Simulation summary

hafnium triselenide, atomically thin sheet, at the lattice parameters of HfTe3
functional: hybrid DFT (HSE06)
computed lowest direct bandgap: 1.496 eV

In3P2As (No. 119)
functional: hybrid DFT (HSE06)
computed lowest direct bandgap: 0.831 eV

ordered In2S2.5Se0.5 (No. 5)
functional: PBE0
remark: doubtful: the step to a band edge, which was taken from another method's bands, may not hold here
computed lowest direct bandgap: 1.659 eV

cubic antimony(III) oxide, +0.5% equibiaxial strain in (001)
functional: DFT (LDA)
computed lowest direct bandgap: 3.396 eV
experiment: unstrained Sb2O3 (orthorhombic, Pccn): optical gap = 3.3 eV

alpha-tungsten(VI) oxide (No. 130), external pressure of 2 GPa
functional: DFT (LDA)
computed lowest direct bandgap: 1.100 eV
experiment: WO3 (P21/c) at ambient pressure: smallest direct gap = 3.5 eV (direct optical gap, photoelectrochemical)

ordered In0.5Ga0.5Se (No. 160), under uniaxial strain of +4.5% in the [1-100] direction, other dimensions fixed
functional: PBE0@PBE
remark: doubtful: a single step from semilocal orbitals may not be sound here
computed lowest direct bandgap: 1.024 eV

ZnMg2O3 (No. 164), under uniaxial strain of -3% in the [0001] direction, other dimensions fixed
functional: HSE06@PBE
computed lowest direct bandgap: 5.417 eV

TaNbO5 (P2/m), -0.5% biaxial strain in the (100) plane
functional: DFT (r2SCAN)
computed lowest direct bandgap: 2.290 eV

Mg2CdZnO4 (P4mm), +1.6% uniaxial strain along [110]
functional: PBE0@PBE
computed lowest direct bandgap: 4.337 eV

orthorhombic perovskite scandium aluminate, +1.2% equibiaxial strain in (001)
functional: revPBE
computed lowest direct bandgap: 4.723 eV

ordered Zr0.5Ti0.5O2 (No. 119)
functional: GW (G0W0 from PBEsol)
computed lowest direct bandgap: 4.115 eV
experiment: Zr0.5Ti0.5O2 (alloy, Pbcn): band gap = 3.65 eV (diffuse reflectance at room temperature)

ZrAl2SrO6 (No. 121)
functional: hybrid DFT (HSE06)
computed lowest direct bandgap: 4.342 eV

beta-quartz GeO2 (P6222)
functional: HSE06@PBE
computed lowest direct bandgap: 4.926 eV
experiment: GeO2 (rutile, P42/mnm): band gap = 4.68 eV (10 K, optical absorption)

ordered Sc0.75Ga0.25N (No. 187)
functional: DFT-PBEsol
computed lowest direct bandgap: 1.348 eV

PbSnGe2Se4 (No. 6), +0.75% equibiaxial strain in (001)
functional: rVV10
computed lowest direct bandgap: 0.653 eV

ordered Si0.625Ge0.375 (No. 215)
functional: DFT-PBE
computed lowest direct bandgap: 0.532 eV